Task: estimate the PBE result for the (11-20) surface of Mg4TeSe3 (R3m) (6.5 Å film).
Answer: nearest-neighbor distance averaged over all atoms 2.566 Å, film thickness (nucleus to nucleus) 5.030 Å and minimum nearest-neighbour distance 2.512 Å

Q: What does MACE-MPA-0 (machine-learned potential) give for a neutral Se antisite on the As site (Se_As) (4-fold site) in orthorhombic As2Sc2Se2Zr (Pmmm, no. 47) (28-site supercell, all Δμ = 0 relative to the elemental phases)?
A: The E_f is -1.42 eV.

Q: What does r2SCAN+D3(BJ) give for Sn5ZnO6 (Pm)?
A: The atomic volume is 17.2 A^3/atom.

Q: What does MACE-MPA-0 (machine-learned potential) give for α-cristobalite germanium(IV) oxide?
A: The atomic volume is 16.1 A^3/atom.
Measurements on GeO2 (P42/mnm) find a volume of 9.22 Å³/atom (diffraction).